DFT (r2SCAN) run on Sc5CsS8 (C2/m, no. 12) finished: average volume per atom = 23.1 Å³ per atom
DFT (r2SCAN) run on NiZr4S8 (C2/m) finished: ρ_calc = 4.07 g/cm^3, decomposition energy ΔE_d (compound minus competing phases) = 12 meV atom⁻¹, energy of cohesion = 5.59 eV per atom
r2SCAN+rVV10 run on Tl2GeTe4 (I222, no. 23) finished: formation energy = -0.14 eV per atom
DFT (r2SCAN) run on Nb2TiMgS6 (R-3, no. 148) finished: net magnetic moment μ = 0.00 μB/atom
DFT (r2SCAN) run on InAlTeO6 (P42nm) finished: average volume per atom = 10.9 Å³ per atom
r2SCAN+rVV10 run on CrSiF6 (P-1, no. 2) finished: formation energy = -3.18 eV per atom
r2SCAN+D4 run on C7H8S2 (P1, no. 1) finished: decomposition energy ΔE_d (compound minus competing phases) = 141 meV atom⁻¹
r2SCAN+U run on V2FeO7 (C2/c, no. 15) finished: calculated energy gap = 1.07 eV
DFT (r2SCAN) run on IrOsFe (Amm2, no. 38) finished: average volume per atom = 13.4 Å³ per atom
DD-r2SCANH with spin-orbit coupling run on wurtzite GaN (P6_3mc, no. 186) finished: calculated energy gap = 3.75 eV; vs measured: band gap = 3.39 eV (300 K)
r2SCAN+rVV10 run on TcK2Cl6 (P-3m1, no. 164) finished: average volume per atom = 25.4 Å³ per atom
PBEsol+DMFT at 600 K, paramagnetic run on VF4 (P2_1/c, no. 14), double counting: following, kelvin: 600 finished: DMFT spectral gap in the paramagnetic state = 1.7 eV, largest long-lived local moment along one axis in paramagnetic DMFT = 1.0 μ_B, maximum DMFT instantaneous local moment √⟨m_z²⟩ = 1.42 μ_B
r2SCAN+U run on Co4SrRb3O8 (P-4, no. 81) finished: net magnetic moment μ = 0.06 μB/atom
DFT (r2SCAN) run on KTaSe3 (Pna21) finished: average volume per atom = 28.5 Å³ per atom
DFT (r2SCAN) run on TaRh2 (Pnma) finished: average volume per atom = 15.1 Å³ per atom
DFT (r2SCAN) run on Np3Rb2O10 (I4/mmm, no. 139) finished: net magnetic moment μ = 0.00 μB/atom
DFT (r2SCAN) run on NiCuCl4 (I-4, no. 82) finished: largest atomic magnetic moment = 1.66 μ_B, spontaneous magnetization = 0.24 T, FM stabilisation energy against the most favourable competing order = 19.6 meV per magnetic atom
HSEsol run on CaLiGeSe3 (P-31m, no. 162) finished: calculated minimum direct band gap = 2.60 eV, ρ_calc = 4.24 g/cm^3, decomposition energy ΔE_d (compound minus competing phases) = -2 meV atom⁻¹
DFT (r2SCAN) run on Ni3NaO6 (C2/m, no. 12) (remark: the magnetic order is undecided) finished: largest atomic magnetic moment = 0.81 μ_B, spontaneous magnetization = 0.00 T, FM stabilisation energy against the most favourable competing order = -1 meV per magnetic atom
DFT-PBE run on Ni4CaB (P6/mmm, no. 191) finished: ρ_calc = 6.28 g/cm^3, decomposition energy ΔE_d (compound minus competing phases) = -21 meV atom⁻¹, energy of cohesion = 4.84 eV per atom, N(E_F) = 0.53 per eV per atom
r2SCAN+U run on Rb6Mn7F20 (C2/m) finished: calculated energy gap = 3.46 eV
r2SCAN+rVV10 run on AlGaGd2O6 (R-3, no. 148) finished: average volume per atom = 10.6 Å³ per atom
r2SCAN+U+rVV10 run on CrSrTeO6 (C2/c, no. 15) finished: ρ_calc = 4.99 g/cm^3, decomposition energy ΔE_d (compound minus competing phases) = 17 meV atom⁻¹
r2SCAN+rVV10 run on MoO3 (P2_1/c, no. 14) finished: formation energy = -2.09 eV per atom; vs measured: MoO3 (Pnma): formation enthalpy = -745.3 kJ/mol, or -1.931 eV/atom (298 K, Kubaschewski thermochemical tables)